DFT results

| compound | space group | system | method | calculated widest band gap in the vicinity of the Fermi level [eV] | calculated gap between the highest occupied and lowest unoccupied levels [eV] | experiment |
|---|---|---|---|---|---|---|
| SnO2 | Cmmm | under -2.4% of biaxial strain in the (110) plane | PBE+D3 | 1.116 | 1.116 | SnO2 (P42/mnm): band gap 3.5 eV (n-type electrode) |
| orthorhombic BaPbZr2O6 | No. 38 | - | HSE06@PBE | 4.876 | 4.876 | - |
| Cu3VSe4 | P-43m | Te substituting for Se, 1 in 16 | GLLB-SC | 1.323 | 1.323 | - |
| orthorhombic TaVO5 | No. 62 | - | DFT-HSE06 | 3.487 | 3.487 | - |
| orthorhombic SbSBr | No. 62 | - | HSE06@PBE | 2.360 | 2.360 | band gap 2.22 eV |
| orthorhombic Sn3GeO8 | No. 65 | substitutional In on the Sn site (In_{Sn}) (site 2 of 2), 1/6 substitution | DFT-PBEsol | 1.017 | 0.000 | - |
| Bi2Se3 | Pnma | - | PBE+D3(BJ) | 0.890 | 0.890 | Bi2Se3 (tetradymite type, R-3m): band gap 0.28 eV |
| CdI2-type HfS2 | - | substitutional Sc on the Hf site (Sc_{Hf}), biaxial ε_∥ = +3% on (0001), doping level 1/9 | PBE+D3(BJ) | 0.998 | 0.000 | HfS2 (P-3m1): band gap 1.96 eV (n-type) |
| cooperite (PtS) | - | neutral S vacancy (V_{S}), 32-atom supercell at -0.75% (001) epitaxial strain | PBE0@PBE | 2.181 | 2.181 | undoped PtS (P42/mmc): band gap 1.4 eV (powder, diffuse reflectance) |
| cubic rubidium trifluorocadmate | - | potassium dopant on a rubidium site, 1 in every 8 substituted | DFT-HSE06 | 5.207 | 5.207 | - |
| orthorhombic Al3P2As | No. 21 | - | HSE06@PBE | 2.023 | 2.023 | - |
| rutile TiO2 | - | neutral O interstitial (O_{i}), 24-atom simulation cell | GFN1-xTB (tight binding) | 1.762 | 1.762 | undoped TiO2 (rutile, P42/mnm): band gap 3.0 eV (bulk) |
| trigonal InGaAlN3 | No. 156 | ε_biaxial = -1.5%, strain plane (0001) in the ordered-cell basis | DFT-PBEsol | 0.658 | 0.658 | - |
| rhombohedral In2Al3Sb5 | No. 160 | - | DFT-PBEsol | 0.548 | 0.548 | - |
| monoclinic Pb6S5Se | No. 10 | substitutional Ge on the Pb site (Ge_{Pb}) (site 1 of 4), 1/12 substitution | DFT-PBEsol | 0.214 | 0.214 | - |
| zinc-blende AlAs | F-43m | Sb substituting for As, 1 in 27 | PBE0@PBE | 3.020 | 3.020 | undoped AlAs (F-43m): band gap 2.16 eV (approximate) |